hexagonal La2O2S (P-3m1)
functional: PBE
average volume per atom: 20.1 Å³/atom
experiment: volume 19.70 Å³/atom (diffraction)

NaAlSi (#129)
functional: PBEsol
ρ × λ parallel to the c axis: 587.7 10⁻¹⁶ Ω m²

Ti (#225), +1.6% (111) biaxial strain
functional: PBEsol
a: 4.084 Å
mass density: 4.671 g/cc
nearest-neighbor distance averaged over all atoms: 2.860 Å
d_min(Ti–first shell): 2.860 Å
longest Ti bond length in the first coordination shell: 2.915 Å
perpendicular strain ε⊥ along the (111) normal: -1.252 %
experiment: Ti (fcc, Fm-3m): a = 4.02 Å (film, nanostructure, nanocrystalline, initial growth stage, ion-beam sputtered); unstrained Ti (hex, P63/mmc): density 4.51 g/cm³

CdZnSe2 (#115)
functional: WC
average volume per atom: 25.1 Å³/atom

LaMgBN (#129)
functional: r2SCAN
formation energy per atom: -0.77 eV atom⁻¹

MgZn2Se3 (#119)
functional: PBEsol
bulk modulus B: 59 GPa

LaAuSn (#186)
functional: PET-OMat-S (machine-learned potential)
formation energy per atom: -0.88 eV atom⁻¹

ZrAu2In (#225), same cell size and shape as ZrCu2In
functional: LDA
density of states N(E) averaged over approximately EF ± 0.2 eV: 0.302 states/eV per atom

HfSiC2 (#156)
functional: PBEsol
remark: without LO-TO splitting
highest optical phonon frequency at Γ: 782 1/cm

InAl2N3 (#156)
functional: GW (G₀W₀@PBE)
computed smallest direct gap: 2.217 eV

γ-ZrH
functional: PBEsol
basal-plane ρe-ph at 300 K: 34.86 μΩ cm
phonon-induced electrical resistivity in the c direction at 300 K: 17.07 μΩ cm
electron-phonon interaction constant lambda: 0.378
electron mean free path λ (300 K): 5.196 nm

cubic BAs (F-43m), at 12 GPa
functional: LDA
hole effective mass (harmonic mean over directions): 0.241 mₑ

SnSiO4 (#82), -3.6% axial strain in the [001] direction
functional: LDA
remark: doubtful
hole effective mass (harmonic mean over directions): 4.307 mₑ

TiNbN2 (P-3m1)
functional: r2SCAN
average volume per atom: 10.1 Å³/atom

TiSi2 (#225)
functional: LAK
computed bandgap: 0.00 eV
experiment: TiSi2 (ε): band gap 0 eV (metallic, no gap)

cubic Ca3PCl3, +3% (001) biaxial strain
functional: LDA
E_strained − E_unstrained: 15.82 meV per atom
mean in-plane stress σ∥ (positive = tensile): 3.161 GPa

CdHg3Te4 (#215)
functional: r2SCANh
computed bandgap: 0.44 eV

delafossite LaCuO2 (#166)
functional: PBE
me*: 0.80 mₑ

β-NaN3
functional: LDA
average volume per atom: 13.4 Å³/atom

ZnTe (R3m)
functional: PET-OMat-S (machine-learned potential)
κl,avg (300 K): 13.59 W/(m K)
direction-averaged lattice contribution to the thermal conductivity at 300 K with every element isotopically pure: 13.99 W/(m K)
experiment: ZnTe (cubic, F-43m): thermal conductivity 0.18 W/(cm K) (300 K)

Zr3TaC4 (#221)
functional: PBEsol
average volume per atom: 12.2 Å³/atom

Al3P2As (#119)
functional: PET-OMat-S (machine-learned potential)
bulk modulus B: 77 GPa

Sc4SN3 (#221)
functional: PBE
average volume per atom: 13.0 Å³/atom

LiBi (#123)
functional: PBEsol
average volume per atom: 23.1 Å³/atom

GeC (#166), +1.2% (0001) biaxial strain
functional: HSE06@PBE
computed bandgap: 1.28 eV

NbMo5Pt2 (P-4m2)
functional: PET-OMat-S (machine-learned potential)
formation energy per atom: -0.17 eV atom⁻¹

AuSb2 (#205)
functional: LDA (VWN)
computed bandgap: 0.00 eV
experiment: band gap 0 eV (a metal, no gap)

ε-TiH2 (#139), strained +3.38% in shear between [001] and [110]
functional: PET-OMAD-S (machine-learned potential)
E_strained − E_unstrained: 0.690 meV per atom
shear stress τ: 0.950 GPa

MgSiO3 (R-3c)
functional: MACE-MPA-0+D3(BJ) (machine-learned potential)
Hill shear modulus: 57.46 GPa
Young's modulus (Voigt–Reuss–Hill average): 146.2 GPa
elastic modulus C11: 258.5 GPa
elastic modulus C12: 92.75 GPa
elastic modulus C13: 37.87 GPa
elastic modulus C33: 156.6 GPa
experiment: MgSiO3 (perovskite): shear modulus 177 GPa (single crystal, aggregate average, Brillouin spectroscopy); MgSiO3 (phase not stated): Young's modulus 90 GPa (ceramic)

YLuP2O8 (#119)
functional: PBE
Hill shear modulus: 63.33 GPa
Young's modulus (Voigt–Reuss–Hill average): 164.6 GPa
frequency of the highest optical mode at Γ in the computed cell: 1024 1/cm
polycrystalline Poisson's ratio ν (Hill average): 0.299
longitudinal wave velocity of the polycrystalline aggregate: 6.522 km s⁻¹
speed of sound (shear waves, polycrystal): 3.491 km s⁻¹

CaCd2As2 (#164)
functional: PET-MAD-S 1.6 (machine-learned potential)
κl,avg (300 K): 2.426 W/(m K)
lattice thermal conductivity perpendicular to the c axis at 300 K: 2.545 W/(m K)
κL along the c axis at 300 K: 2.190 W/(m K)
direction-averaged lattice contribution to the thermal conductivity at 300 K with every element isotopically pure: 2.440 W/(m K)

BaAgSF (#129)
functional: PET-OMAD-S (machine-learned potential)
elastic modulus C44: 33.45 GPa
polycrystalline Poisson's ratio ν (Hill average): 0.288
longitudinal wave velocity of the polycrystalline aggregate: 3.929 km s⁻¹
speed of sound (shear waves, polycrystal): 2.143 km s⁻¹
Debye temperature from elastic wave velocities: 261.1 K